Calculated properties

With DFT-r2SCAN, we obtain for Na₃NpO₄ in Fmmm a V/N of 13.2 Å³ per atom. Measurements on it find a volume of 13.41 Å³/atom (298 K, diffraction).

Calculations on Tl2MgO2 in R-3m with r²SCAN+rVV10 yield a D_calc of 9.29 g/cm³ and an E_coh of 3.96 eV/atom.